Within rVV10, ordered Sn₀.₇₅Ge₀.₂₅Se [Cm, No. 8] is found to have a longitudinal sound speed in the polycrystalline material of 2.298 km s⁻¹, a transverse elastic wave velocity in the polycrystal of 1.105 km s⁻¹ and a θD from elastic constants of 115.8 K.

Within B3PW91, KTlSr₂Br₆ [R3, No. 146] is found to have a calculated band-gap energy of 5.64 eV.

WTi₂VC₄ [R3m, No. 160] was studied in MACE-MPA-0 (machine-learned potential), where its C44 equals 228.4 GPa, its ν (Hill average) equals 0.247, its longitudinal sound speed in the polycrystalline material equals 8.501 km s⁻¹, its transverse elastic wave velocity in the polycrystal equals 4.925 km s⁻¹ and its θD from elastic constants equals 757.8 K.

Within MACE-MPA-0 (machine-learned potential), CdAg₅ [F4̄3m, No. 216] is found to have an E_f of 0.09 eV atom⁻¹.

Hf₂PbSiO₈ [Cmm2, No. 35] was studied in BEEF-vdW, where its E_f equals -2.54 eV atom⁻¹.

SnSiGe₅C [Cm, No. 8] was studied in PBEsol, where its E_f equals 0.29 eV atom⁻¹.

SrOsIrSe₆ [P312, No. 149] was studied in LDA, where its DOS near EF (about ±0.2 eV) equals 0.547 states/eV per atom.

VPd5 [Cmmm] was studied in WC, where its DOS near EF (about ±0.2 eV) equals 0.990 states/eV per atom, its spin polarization ratio near the Fermi energy equals 39.79 % and its highest spin magnetic moment among all atomic sites equals 0.947 μ_B.

Within rev-vdW-DF2, berndtite (tin disulfide) [P3̄m1, No. 164] (at 4.5 GPa) is found to have a minimum optical phonon frequency ω_min at the Γ point (imaginary modes negative) of 207.7 cm-1, a mean phonon thermal conductivity κph at a temperature of 300 K of 10.93 W/m-K, a lattice thermal conductivity perpendicular to the c axis at room temperature of 14.13 W/m-K and a mean κ_lat of the monoisotopic crystal at room temperature of 11.30 W/m-K. Experimentally, SnS2 (P-3m1) has a thermal conductivity of 3.45 W/(m K) (nanostructure, 16 nm, in the basal plane, 295 K, microfabricated thermoelectric measurement platform).

Within r²SCAN, Cs3Au3P2 [R-3m] is found to have an electron band mass of 0.48 m₀.

Within PBEsol+DMFT, Mg₃MoP₄ [Pmn2₁, No. 31] (-0.5% uniaxial strain along [100]) is found to have a largest local d moment surviving at long times in the paramagnet of 0.053 μ_B and an instantaneous d-shell moment (maximum over sites) of 1.747 μ_B.

Within r²SCAN, Cd₄SSe₂Te [P4mm, No. 99] is found to have a minimum optical phonon frequency ω_min at the Γ point (imaginary modes negative) of 20.92 cm-1.

Bi₂S₂Se [R3̄m, No. 166] (-0.8% uniaxial strain along [1-100]) was studied in r2SCAN+D3(BJ), where its length of lattice vector c equals 28.50 Å, its density ρ equals 6.898 g/cc, its mean nearest-neighbor separation equals 2.792 Å, its d_min(S–first shell) equals 2.725 Å, its maximum first-shell S–neighbour separation r_max equals 2.732 Å and its average transverse strain equals 0.268 %.

Within LDA, Ga₂BP₃ [P3m1, No. 156] (+1.2% uniaxial strain along [0001]) is found to have a calculated band-gap energy of 0.77 eV.

SrMgSb [I4/mmm, No. 139] (on the lattice of CaMgSb) was studied in r²SCAN, where its mean nearest-neighbor separation equals 3.087 Å and its mean Sr-site bond distance (CN = 9) equals 3.368 Å.

Sr₂Cd₄AlInSi₂ [C2, No. 5] was studied in PBEsol, where its E_f equals -0.27 eV atom⁻¹.